Calculations on AgHgPS4 (Pc, monoclinic) with DFT-HSE06 yield a calculated E_g of 2.53 eV. In the lab, it shows a band gap of 2.63 eV (optical band gap).
With G0W0 with spin-orbit coupling, we obtain for orthorhombic SiSe2 (Ibam) a calculated E_g of 3.50 eV. As measured, SiSe2 (phase not stated) has a band gap of 2.4 eV.
Calculations on GdCo2RhB2 (Cmmm, orthorhombic) with DFT-r2SCAN yield a formation enthalpy of -0.49 eV atom⁻¹.
With DFT-r2SCAN, we obtain for LaLu5Os2Rh2 (P4/mmm, tetragonal) a volume per atom of 21.5 Å³/atom.
Calculations on Li3Sn (R-3m, rhombohedral) with DFT-r2SCAN yield a flat-surface absorptance averaged over the solar spectrum of 53 %, a plasmonic figure of merit −ε′/ε″ at 800 nm of 0.00, a R(800 nm) of 44 %, a visible light transmittance of a film 10 nm thick of 45 %, a reflectance contrast between polarisations at 800 nm of 13 points and an E_p,mid/E_p,max of the three principal plasma energies of 1.
With DFT-r2SCAN, we obtain for LaAgSn (P63mc, hexagonal) a volume per atom of 26.8 Å³/atom.
Calculations on LiCaAlN2 (P21/c, monoclinic) with DFT-r2SCAN (remark: without LO-TO splitting) yield a highest phonon wavenumber at q = 0 (without LO–TO splitting) of 706 cm^-1.
Calculations on CaCu2Al3 (P6/mmm, hexagonal) with r2SCAN, for the best-conducting or the mean polarisation (remark: above a zero of ε1 at 1.02 eV that is too damped to count) yield a lowest plasmon resonance energy (max-conductivity or avg. polarization) of 14.65 eV.
With DFT-r2SCAN, we obtain for Rh3PtP2 (P-4m2) a density of 11.01 g/cm³, an E_hull (compound itself excluded from the hull) of -1 meV atom⁻¹, a cohesive energy E_c of 5.55 eV atom⁻¹ and a D(E_F) of 0.22 per eV per atom.
Calculations on BaS3 (P-421m, tetragonal) with DFT-r2SCAN yield a density of 3.85 g/cm³, an E_hull (compound itself excluded from the hull) of -28 meV atom⁻¹ and a cohesive energy E_c of 4.01 eV atom⁻¹. In experiments on it, the density is 3.94 g/cm³ (single crystal, X-ray density, X-ray diffraction).
With DFT-r2SCAN, we obtain for schafarzikite-type MgSb2O4 a volume per atom of 15.4 Å³/atom.
With r2SCAN+D4, we obtain for SbOBr (P21, monoclinic) a density of 5.39 g/cm³ and an E_hull (compound itself excluded from the hull) of 20 meV atom⁻¹.
With DFT-r2SCAN, we obtain for KPtC3Sb (P-3m1) a density of 5.97 g/cm³, an E_hull (compound itself excluded from the hull) of 53 meV atom⁻¹, a cohesive energy E_c of 5.56 eV atom⁻¹ and a D(E_F) of 0.31 per eV per atom.
Calculations on LiSc(CN2)2 (C2/m, monoclinic) with DFT-r2SCAN yield a total magnetic moment per atom of 0.00 μ_B/atom.
With DFT-r2SCAN, we obtain for CrP (P-6m2, hexagonal) a room-temperature resistivity of 21.4 μΩ-cm.
With DFT-HSE06, we obtain for ZnS (P42/mnm, tetragonal) a calculated minimum direct energy gap of 3.42 eV, a density of 3.85 g/cm³ and an E_hull (compound itself excluded from the hull) of 44 meV atom⁻¹. Experimentally, ZnS (phase not stated) has a density of 4.075 g/cm³. Experimentally, ZnS (zincblende, F-43m) has a band gap of 3.66 eV (300 K).
With r2SCAN+rVV10, we obtain for K2Ta2NiAs4 (C222) a density of 6.04 g/cm³, an E_hull (compound itself excluded from the hull) of 78 meV atom⁻¹ and a cohesive energy E_c of 4.47 eV atom⁻¹.
With DFT-r2SCAN, we obtain for SrAlB4 (P6/mmm) a density of 4.07 g/cm³, an E_hull (compound itself excluded from the hull) of 440 meV atom⁻¹, a cohesive energy E_c of 5.06 eV atom⁻¹ and a D(E_F) of 0.23 per eV per atom.
Calculations on Ca2ReH6 (Fm-3m, cubic) with DFT-r2SCAN (remark: the magnetic order is undecided) yield a largest local moment of 0.34 μB and an energetic preference for ferromagnetism over the lowest-lying alternative ordering of -5 meV per magnetic atom.
With DFT-PBEsol, we obtain for LiCoTaSe4 (R3m, rhombohedral) a volume per atom of 18.0 Å³/atom.
With BEEF-vdW against the same mixture, we obtain for Zr2B2C (R-3m) (compare: mixture) an E(compound) − E(competing-phase mixture) in BEEF-vdW of 32 meV atom⁻¹.
Calculations on NaGeI3 (P1) with r2SCAN+rVV10 yield a formation enthalpy of -0.73 eV atom⁻¹.
Calculations on LiPt2Be (Fm-3m, cubic) with DFT-PBEsol yield a ρ_ph(300 K) along the highest-conductivity axis, with SOC of 2.98 μΩ-cm, a maximum-to-minimum directional resistivity ratio including the spin-orbit interaction of 1, a phonon-limited resistivity at 77 K from the Ziman formula, including spin-orbit coupling of 0.43 μΩ-cm, a temperature coefficient of resistivity (TCR) due to electron-phonon scattering at room temperature, including spin-orbit interaction of 0.4 % per K, a Drude relaxation time at room temperature with spin-orbit coupling of 30.6 fs and a PBEsol plasma energy including spin-orbit coupling of 7.32 eV.
Calculations on CsTlF4 (P4/mmm) with r2SCAN, of the electrons alone, at long wavelengths yield a real part of the refractive index of 1.539 and a refractive index anisotropy (Δn) of 0.006.
With r2SCAN+rVV10, we obtain for BaPtI6 (C2/c, monoclinic) a density of 5.86 g/cm³, an E_hull (compound itself excluded from the hull) of -2 meV atom⁻¹ and a cohesive energy E_c of 3.03 eV atom⁻¹.
Calculations on CsCu2S2 (I4/mmm) with phonons alone in r2SCAN, at 300 K yield a mean free path of conduction electrons at room temperature with the r2SCAN meta-GGA of 5.1 nm.
With HSE06+D3, we obtain for Li2ThAs2 (P-3m1, trigonal) a static ε_r of 19.4.
Calculations on Sc3CuN (Pm-3m) with r2SCAN+rVV10 yield a largest local moment of 0.14 μB, a magnetisation μ_0M of 0.17 T, a magnitude of the spin polarization at the Fermi level of 60 % and an energetic preference for ferromagnetism over the lowest-lying alternative ordering of 20 meV per magnetic atom.
Calculations on LiCaAuPb (F-43m, cubic) with DFT-r2SCAN yield a formation enthalpy of -0.58 eV atom⁻¹.
With DFT-r2SCAN, we obtain for BiInO3 (Pnma, orthorhombic) a CBM effective mass of 0.68 m_0.
With r2SCAN+rVV10, we obtain for Hg3SbF6 (P-3m1, trigonal) a plasma energy (minimum over polarisation directions) of 0.18 eV, a flat-surface absorptance averaged over the solar spectrum of 61 %, a plasmonic figure of merit −ε′/ε″ at 633 nm of 0.00 and a R(633 nm) of 31 %.
Calculations on CuHg (Pm-3m, cubic) with DFT-r2SCAN yield a calculated E_g of 0.00 eV.